Calculated properties

LiO (P-62m), +3% uniaxial strain along [1-100]; LDA; calculated bandgap: 2.04 eV; vs experimental value: unstrained LiO (P63/mmc): optical gap = 3.0 eV (powder, 295 K, UV/Vis diffuse reflectance)
YLuV2O8 (No. 119); CHGNet 0.3.0 (machine-learned potential); mean atomic volume: 13.5 Å^3/atom
Mg5Zn2O7 (No. 139); PBEsol; static dielectric constant κ: 13.1
BaAu2SiTe3Se (No. 8), constrained to the BaAg2SiTe3Se lattice; vdW-DF2; N(E) within ~0.2 eV of EF: 0.050 states/eV per atom
BaAg2Si2 (No. 139), +2% (110) biaxial strain, out-of-plane dimension fixed; r2SCAN; nearest-neighbor distance averaged over all atoms: 2.739 Å; d_min(Si–first shell): 2.391 Å; d_max from Si to its first coordination shell: 2.733 Å
Au3NbSe2Te2 (No. 35); optB88-vdW (remark: doubtful: it includes the strain energy of another functional's geometry); formation energy: -0.24 eV atom⁻¹
Ta2Au (No. 69); vdW-DF-cx; calculated bandgap: 0.00 eV
LiCa4B3N6 (No. 229); r2SCAN; orientationally averaged electronic relative permittivity εr,∞: 4.095; orientationally averaged refractive index in the long-wavelength limit: 2.024; birefringence n∥ − n⊥ relative to the optic axis: 0.000